DFT results

## Li6NBi (P-6m2)
RPBE results
D(E) averaged from about 0.2 eV below to about 0.2 eV above EF: 0.034 states/eV per atom

## Pb4SnSe5 (I4/mmm, No. 139), uniaxially strained by -1.6% along [001]
GFN1-xTB (tight binding) results
V/N: 24.8 Å3/atom

## PbSc2ZrO6 (R32, No. 155), at 4 GPa
PBEsol results
V/N: 12.3 Å3/atom

## PtAl3 (R-3m)
PBEsol results
density: 7.353 g cm⁻³
mean distance to the closest neighbouring atom: 2.636 Å
lattice parameter a: 2.950 Å
c-axis lattice parameter: 24.82 Å
mean distance between the platinum site and the 6 closest atoms: 2.593 Å

## CoAl3 (Pm-3m, No. 221), uniaxially strained by +1.5% along [111]
PBEsol results
remark: doubtful
average lateral strain: -0.435 %

## Li3Ru3PdO8 (R-3m, No. 166), lattice fixed to that of Li3Fe3PdO8
LDA results
magnetic moment per atom: 0.20 μB per atom

## Mg2ZrSiO6 (R3)
MACE-MPA-0 (machine-learned potential) results
bulk modulus B0: 141 GPa

## CuPt-ordered Ga2PAs (R3m)
rSCAN results
V/N: 21.7 Å3/atom

## cristobalite-type GeO2 (P4_12_12, No. 92)
LDA results
formation energy from the elements: -1.88 eV per atom
measured: GeO2 (phase not stated): formation enthalpy -580 kJ/mol (298 K)

## SiGe9 (Imm2, No. 44)
PBE results
formation energy from the elements: 0.01 eV per atom

## Ta3VSe8 (P3m1)
PBEsol results
magnetic moment per atom: 0.08 μB per atom

## Y2HfO5 (Cmcm, No. 63)
MACE-MPA-0 (machine-learned potential) results
V/N: 15.9 Å3/atom

## Sr2TaSnO6 (P4/mmm, No. 123)
PBE results
remark: doubtful: it includes the strain energy of another functional's geometry
formation energy from the elements: -2.58 eV per atom

## AlLaFe2O6 (R3)
PBEsol results
remark: doubtful
mh* (harmonic average over directions): 3.450 m0

## c-ZrO2, at 9 GPa
r2SCAN+rVV10 results
V/N: 10.6 Å3/atom
measured: ZrO2 (Fm-3m) at ambient pressure: volume 10.99 Å³/atom (diffraction)

## α-Sn (Fd-3m), at 1.5 GPa
RPBE results
remark: without LO-TO splitting
highest phonon wavenumber at q = 0 (without LO–TO splitting): 179 cm-1
measured: Sn (alpha-Sn, diamond structure, Fd-3m): highest zone-centre phonon 197 cm⁻¹ (film, Raman spectroscopy)

## ScGa2AlO6 (R3), -2.25% biaxial strain in the (0001) plane, other dimensions held
PBEsol results
static dielectric constant κ: 13.6

## MgCdZn2O4 (I4/mmm, No. 139)
LDA results
V/N: 10.3 Å3/atom

## MgHg2STe2 (P3m1, No. 156)
r²SCAN results
remark: without LO-TO splitting
highest phonon wavenumber at q = 0 (without LO–TO splitting): 352 cm-1

## Sr3NCl3 (Pm-3m, No. 221)
r²SCAN results
mh* (harmonic average over directions): 0.594 m0

## Ag3Sn (P-6m2, No. 187)
LDA results
density: 10.16 g cm⁻³
lattice parameter a: 3.002 Å
c-axis lattice parameter: 9.262 Å
mean distance between the silver site and the 12 closest atoms: 2.932 Å
measured: Ag3Sn (Cu3Ti type (oP8), Pmmn): density 9.93 g/cm³

## SnHfO4 (Cmmm, No. 65)
PET-MAD-S 1.6 (machine-learned potential) results
V/N: 12.3 Å3/atom

## TiSSe, 2D form
PBEsol results
D(E) averaged from about 0.2 eV below to about 0.2 eV above EF: 0.269 states/eV per atom
average in-plane Young's modulus Y2D: 65.23 N/m

## delafossite AgTaN2, -1% (0001) biaxial strain
PBE results
V/N: 13.5 Å3/atom